{"compound": "LiTiRhSi", "space_group": "#216", "method": "rSCAN", "volume [Å³/atom]": 13.1}
{"compound": "hexagonal diamond Sn", "space_group": "#194", "system": "(0001) in-plane biaxial strain of -1.5%", "method": "HSE06", "volume [Å³/atom]": 34.3, "measured": "unstrained Sn (I41/amd): volume = 27.05 Å³/atom (diffraction)"}